DFT results

We ran DFT (PBE) on TiVC2 (P4/mmm) and found that its lattice constant a is 3.004 Å, its lattice constant c is 4.223 Å, its density is 5.352 g/cm³ and its mean distance to the nearest neighbour is 2.111 Å. When Au3Cu2Ag3 (P-4m2) (-1.5% biaxial strain in the (001) plane) is calculated with DFT (PBE), the lattice constant a is 3.979 Å, the lattice constant c is 8.246 Å, the density is 13.25 g/cm³, the mean distance to the nearest neighbour is 2.814 Å, the shortest distance from Cu to its first shell of neighbours is 2.814 Å and the longest distance from Cu to its first shell of neighbours is 2.875 Å. We ran DFT (PBE) on CsMn2P2 (cesium manganese phosphide) (I4/mmm, no. 139) (-2.25% isotropic strain within the (110) plane) and found that its lattice constant a is 3.788 Å, its lattice constant c is 14.46 Å, its density is 4.879 g/cm³, its mean distance to the nearest neighbour is 2.522 Å, its shortest distance from Mn to its first shell of neighbours is 2.265 Å and its longest distance from Mn to its first shell of neighbours is 2.265 Å. In experiments on unstrained CsMn2P2 (I4/mmm), a = 4.098, c = 14.215 Å (diffraction). When intermetallic Ta2NbCo9 (P-3m1, no. 164) (external pressure of 5 GPa) is calculated with r2SCAN meta-GGA, the lattice constant a is 5.063 Å, the lattice constant c is 6.201 Å, the density is 11.89 g/cm³, the mean distance to the nearest neighbour is 2.530 Å, the shortest distance from Nb to its first shell of neighbours is 2.530 Å and the longest distance from Nb to its first shell of neighbours is 2.531 Å. When Li2ZrN2 (lithium zirconium nitride) (P-3m1, no. 164) is calculated with DFT (PBE), the lattice constant a is 3.287 Å, the lattice constant c is 5.468 Å, the density is 4.321 g/cm³ and the mean distance to the nearest neighbour is 2.122 Å. As measured, it has a = 3.282, c = 5.46 Å. When Na3CoNi4O8 (sodium cobalt nickel oxide) (C2/m, no. 12) is calculated with PBE+U, the lattice constant a is 10.39 Å, the lattice constant b is 5.995 Å, the lattice constant c is 6.078 Å and the β of the conventional cell is 123.6 °. We ran DFT (PBE) on intermetallic AuCuSn8 (C222, no. 21) (-1% uniaxial deformation along [010]) (remark: doubtful: the k-mesh, or the interpolation on it, may be too coarse) and found that its lattice constant a is 6.676 Å, its lattice constant c is 6.550 Å, its density is 7.920 g/cm³, its mean distance to the nearest neighbour is 2.820 Å, its shortest distance from Sn to its first shell of neighbours is 2.800 Å and its longest distance from Sn to its first shell of neighbours is 3.117 Å. We ran DFT (PBEsol) on Co2NiSi6 (cobalt nickel silicide) (P-3m1, no. 164) and found that its lattice constant a is 3.773 Å, its lattice constant c is 9.192 Å, its density is 5.056 g/cm³ and its mean distance to the nearest neighbour is 2.283 Å. We ran DFT (PBE) on PbCdS2 (lead cadmium sulfide) (R3m, no. 160) and found that its lattice constant a is 4.253 Å, its lattice constant c is 46.86 Å, its density is 5.208 g/cm³, its mean distance to the nearest neighbour is 2.665 Å, its shortest distance from Pb to its first shell of neighbours is 2.791 Å and its longest distance from Pb to its first shell of neighbours is 3.092 Å. When GaAlN2 (P-4m2) is calculated with DFT (PBEsol), the lattice constant a is 3.141 Å, the lattice constant c is 8.851 Å, the density is 4.743 g/cm³ and the mean distance to the nearest neighbour is 1.914 Å. We ran DFT (PBE) on intermetallic Cu5Co3 (P-6m2, no. 187) and found that its lattice constant a is 4.049 Å, its lattice constant c is 7.115 Å, its density is 8.130 g/cm³ and its mean distance to the nearest neighbour is 2.320 Å. We ran DFT (PBE) on Ti4AlGeC2 (P-6m2) (+2.4% biaxial strain in the (0001) plane) and found that its lattice constant a is 3.152 Å, its lattice constant c is 13.21 Å, its density is 4.604 g/cm³, its mean distance to the nearest neighbour is 2.314 Å, its shortest distance from Ge to its first shell of neighbours is 2.774 Å and its longest distance from Ge to its first shell of neighbours is 3.152 Å. We ran DFT (PBEsol) on Ba3In2O5F2 (I4/mmm) and found that its lattice constant a is 4.186 Å, its lattice constant c is 22.54 Å, its density is 6.387 g/cm³ and its mean distance to the nearest neighbour is 2.335 Å. When it is measured, a = 4.18, c = 22.82 Å (joint powder X-ray and neutron refinement). We ran DFT (PBEsol) on intermetallic CoRh4Al5 (P4/m, no. 83) (external pressure of 20 GPa) and found that its lattice constant a is 6.405 Å, its lattice constant c is 2.874 Å, its density is 8.526 g/cm³, its mean distance to the nearest neighbour is 2.454 Å, its shortest distance from Co to its first shell of neighbours is 2.422 Å and its longest distance from Co to its first shell of neighbours is 2.422 Å. We ran DFT (PBE) on TiWO5 (titanium tungsten oxide) (Amm2, no. 38) (-0.75% isotropic strain within the (100) plane) and found that its lattice constant a is 3.790 Å, its lattice constant b is 3.796 Å, its lattice constant c is 12.75 Å, its density is 5.643 g/cm³, its mean distance to the nearest neighbour is 1.890 Å and its shortest distance from O to its first shell of neighbours is 1.817 Å. When BaHfTi2O7 (barium hafnium titanium oxide) (Imma, no. 74) (external pressure of 8 GPa) is calculated with r2SCAN meta-GGA, the lattice constant a is 6.812 Å, the lattice constant b is 7.301 Å, the lattice constant c is 10.46 Å, the density is 6.688 g/cm³, the mean distance to the nearest neighbour is 1.993 Å and the shortest distance from Ti to its first shell of neighbours is 1.815 Å. When Nd2Mn6Rh6P7 (neodymium manganese rhodium phosphide) (P-1, no. 2) is calculated with DFT (PBE), the lattice constant a is 3.736 Å, the lattice constant b is 9.565 Å and the lattice constant c is 9.575 Å. When Hf2TiVO8 (P2) (-1.2% uniaxial strain along [010]) is calculated with DFT (PBEsol), the lattice constant a is 5.479 Å, the lattice constant b is 5.397 Å, the lattice constant c is 5.699 Å, the density is 6.538 g/cm³, the mean distance to the nearest neighbour is 1.929 Å and the shortest distance from Hf to its first shell of neighbours is 2.030 Å. We ran rVV10 on ordered W0.25Mo0.75O3 (Pm, no. 6) (+1% isotropic strain within the (001) plane) and found that its lattice constant a is 3.946 Å, its lattice constant b is 3.768 Å, its lattice constant c is 13.94 Å, its density is 5.316 g/cm³, its mean distance to the nearest neighbour is 1.786 Å and its shortest distance from W to its first shell of neighbours is 1.711 Å. When Pb2ZrHfO6 (P4/mmm) is calculated with DFT (PBE), the lattice constant a is 4.169 Å, the lattice constant c is 8.342 Å, the density is 8.932 g/cm³ and the mean distance to the nearest neighbour is 2.252 Å. When cubic perovskite SrZrO3 (external pressure of 6 GPa) is calculated with DFT (PBEsol), the lattice constant a is 4.087 Å, the density is 5.517 g/cm³, the mean distance to the nearest neighbour is 2.213 Å and the mean distance from the Sr site to its 12 nearest neighbours is 2.890 Å. As measured, SrZrO3 (cubic perovskite, Pm-3m) at ambient pressure has a = 4.154 Å (high-temperature phase, stable above 1360 K). As measured, SrZrO3 (cubic, Pm-3m) at ambient pressure has a density of 5.48 g/cm³ (theoretical density). When YSc4GaN6 (yttrium scandium gallium nitride) (Cm, no. 8) is calculated with r2SCAN meta-GGA, the lattice constant a is 10.22 Å, the lattice constant b is 4.559 Å, the lattice constant c is 6.442 Å, the density is 4.953 g/cm³, the mean distance to the nearest neighbour is 2.187 Å and the β of the conventional cell is 109.2 °. We ran DFT-LDA on Ta3NbC4 (R-3m) and found that its lattice constant a is 3.129 Å, its lattice constant c is 30.68 Å, its density is 13.10 g/cm³, its mean distance to the nearest neighbour is 2.209 Å, its shortest distance from Ta to its first shell of neighbours is 2.203 Å and its longest distance from Ta to its first shell of neighbours is 2.215 Å. When TaCr3Si4 (tantalum chromium silicide) (R3, no. 146) (+1% uniaxial deformation along [0001]) is calculated with DFT (PBEsol), the lattice constant a is 6.548 Å, the lattice constant c is 8.322 Å, the density is 7.243 g/cm³, the mean distance to the nearest neighbour is 2.343 Å, the shortest distance from Si to its first shell of neighbours is 2.298 Å and the longest distance from Si to its first shell of neighbours is 3.059 Å.